DFT results

- Ge₃Si₃N₈ (Pm), +1% [001] uniaxial strain, lateral dimensions fixed: HSE06@PBE computed direct band gap 4.621 eV
- tetragonal lead(II) titanate: DFT (LDA) computed direct band gap 2.160 eV
- zinc blende beryllium monosulfide (F4̄3m), +1.5% [001] uniaxial strain, lateral dimensions fixed: HSE06@PBE computed direct band gap 6.726 eV
- K₄SnS₄ (P4̄3m), +0.75% equibiaxial strain in (001): DFT (PBE) computed direct band gap 1.878 eV
- AsCl3 (P212121), -2% uniaxial strain along [001]: rev-vdW-DF2 computed direct band gap 3.905 eV
- Y2GeSiO7 (Cm), -1% biaxial strain in the (010) plane: DFT (PBE) computed direct band gap 4.439 eV
- CsAsCl₄ (Cmmm): DFT (PBEsol) computed direct band gap 2.172 eV
- rutile (titanium(IV) oxide), -0.5% equibiaxial strain in (001): hybrid DFT (HSE06) computed direct band gap 3.318 eV; vs observed: unstrained TiO2 (rutile, P42/mnm): smallest direct gap = 3.2 eV
- GaNO₄ (P3₁21): DFT (LDA) computed direct band gap 4.365 eV
- α-quartz silicon(IV) oxide, -3.6% [0001] uniaxial strain, lateral dimensions fixed: HSE06@PBE computed direct band gap 7.918 eV; vs observed: unstrained SiO2 (P42/mnm): optical gap = 8.75 eV (single crystal, 290 K, optical absorption threshold)
- α-CsPbI3 (Pm-3m): PBEsol+D3(BJ) computed direct band gap 1.055 eV
- AlTaN2O (C2/m): LAK computed direct band gap 2.119 eV
- BaSiN₂ (Cmce), +1% [010] uniaxial strain: DFT (PBE) computed direct band gap 2.964 eV; vs observed: unstrained BaSiN2 (Cmce): optical gap = 4.1 eV (roughly, at an unstated temperature)
- Li2O (Fm-3m), +1.6% biaxial strain in the (111) plane: HSE06@PBE computed direct band gap 6.867 eV
- InGaAlSb₃ (Cm), relaxed from Cm polymorph 1: HSE06@PBE computed direct band gap 0.679 eV
- SrAl2TiO6 (R32), at 2.5 GPa: rSCAN computed direct band gap 2.220 eV
- tetragonal double perovskite Sr2CdWO6 (I4/m): rSCAN computed direct band gap 3.482 eV
- ScInAl₂O₆ (R3), +2% equibiaxial strain in (101̄0): DFT (PBEsol) computed direct band gap 3.416 eV
- SnSi₃Ge₄ (P4̄m2), +1.6% [001] uniaxial strain: HSE06@PBE computed direct band gap 0.958 eV
- Ba₂TiSi₂O₈ (P4bm): DFT (PBE) computed direct band gap 3.908 eV
- Ca₂HfSnO₆ (Fm3̄m): HSE06@PBE computed direct band gap 5.443 eV
- Sc₃Ga₂AlN₆ (P3m1): GW (G0W0@PBE) computed direct band gap 3.567 eV
- CuAu-ordered Ga₂PAs, lattice fixed to that of Al₂PAs: GW (G0W0@PBE) computed direct band gap 1.775 eV; vs observed: GaP0.5As0.5 (alloy, F-43m): smallest direct gap = 2.04 eV (polycrystal, 1e+17 carriers per cm³, 300 K, electroreflectance)
- V₂MnCoAs₂ (R3m): HSEsol computed direct band gap 1.124 eV